Computed values

Cd3PbS4 (space group Cm, monoclinic) was studied in DFT-PBEsol, where its volume equals 25.2 Å³/atom.
Within rev-vdW-DF2, AlSe (space group R3m, rhombohedral) is found to have a volume of 25.2 Å³/atom.
Ga2InSi (space group Pmmm, orthorhombic) was studied in DFT-r2SCAN, where its volume equals 19.6 Å³/atom.
AlGaHgS3Se (space group P1, triclinic) was studied in SevenNet-l3i5+D3(BJ) (machine-learned potential), where its volume equals 23.0 Å³/atom.
GaCu2TiLa (space group I-4m2, tetragonal) was studied in optB86b-vdW, where its volume equals 18.4 Å³/atom.
Ba4P2O (space group Cmce, orthorhombic) ((001) biaxial strain, ε = -1%) was studied in DFT-r2SCAN, where its volume equals 31.6 Å³/atom.
Bi2IrLiO6 (space group R3, rhombohedral) ((11-20) biaxial strain, ε = -2.4%) was studied in DFT-r2SCAN, where its volume equals 12.3 Å³/atom.
TaLuO4 (space group P2/c, monoclinic) was studied in DFT-HSE06, where its volume equals 12.4 Å³/atom. As measured, TaLuO4 (P2/c) has a volume of 11.92 Å³/atom (diffraction).
CuCaO2 (space group P4/mmm, tetragonal) ((100) biaxial strain, ε = +2%) was studied in SOGGA, where its volume equals 11.8 Å³/atom.
Ca6LaSr3Ba2 (space group I4mm, tetragonal) was studied in optB88-vdW, where its volume equals 43.8 Å³/atom.
Within rigid-ion Morse (force field), ordered Ca0.8Sr0.2O (space group I4/m, tetragonal) is found to have a volume of 14.3 Å³/atom.
SnSi2 (space group I41/amd) was studied in GFN1-xTB (tight binding), where its volume equals 25.0 Å³/atom.
SrMgTiPt2 (space group I-4m2) was studied in BEEF-vdW, where its volume equals 21.9 Å³/atom.
C49 HfGe2 ((001) biaxial strain, ε = -1.5%) was studied in PET-MAD-S 1.6 (machine-learned potential), where its volume equals 17.4 Å³/atom. In the lab, unstrained HfGe2 (Cmcm) shows a volume of 18.03 Å³/atom (diffraction).
Within DFT-r2SCAN, Y2InN (space group R-3m) is found to have a volume of 21.1 Å³/atom.
SnNi3 (space group I4/mmm, tetragonal) was studied in DFT-r2SCAN, where its volume equals 12.6 Å³/atom. As measured, SnNi3 (Fm-3m) has a volume of 13.37 Å³/atom (diffraction).
Within PET-MAD-S 1.6 (machine-learned potential), TaSi (space group I41/amd, tetragonal) (remark: doubtful: it relaxed to a cell whose proportions differ from the given one's by over 8%) is found to have a volume of 15.5 Å³/atom.
Within optB88-vdW, Mo2IrRh (space group P4/mmm) is found to have a volume of 14.9 Å³/atom.
BiRbFr2H6 (space group Fm-3m, cubic) was studied in DFT-PBEsol, where its volume equals 23.6 Å³/atom.
WY6O12 (space group R-3, rhombohedral) ((11-20) biaxial strain, ε = +1.5%) was studied in DFT-PBEsol, where its volume equals 13.5 Å³/atom. Experimentally, unstrained WY6O12 (R-3) has a volume of 13.45 Å³/atom (diffraction).
Within DFT-r2SCAN, TaV2W3 (space group Amm2) is found to have a volume of 15.4 Å³/atom.
Within DFT-r2SCAN, TiZr2Mg (space group P4/mmm, tetragonal) is found to have a volume of 21.6 Å³/atom.
Sn5Si3 (space group Cm) was studied in SG4, where its volume equals 28.5 Å³/atom.
CoPdFe2Mn2 (space group P2/m, monoclinic) was studied in optPBE-vdW, where its volume equals 13.0 Å³/atom.
AlInPdBa (space group R3m, rhombohedral) was studied in DFT (LDA), where its volume equals 25.4 Å³/atom.
Within DFT-HSE06, ordered Sn0.5Ge1.5C (space group P3m1, trigonal) (at 5 GPa) is found to have a volume of 16.2 Å³/atom.
Sr3NF3 (space group Pm-3m, cubic) was studied in DFT-r2SCAN, where its volume equals 19.5 Å³/atom.
Within DFT-HSE06, MnO (space group R3m) is found to have a volume of 13.2 Å³/atom. Experiment gives MnO (Fm-3m) a volume of 10.99 Å³/atom (diffraction).
Within SOGGA, Ca6MgCd3Ga2 (space group I4mm) is found to have a volume of 26.0 Å³/atom.
HfCl2Br2 (space group P2/c, monoclinic) was studied in PET-OMat-S+D3(BJ) (machine-learned potential), where its volume equals 30.1 Å³/atom.
ordered CdSiAs0.5P1.5 (space group C2, monoclinic) was studied in DFT-PBEsol, where its volume equals 21.5 Å³/atom.
AlTaB4 (space group P6/mmm, hexagonal) was studied in MACE-MPA-0 (machine-learned potential), where its volume equals 8.8 Å³/atom.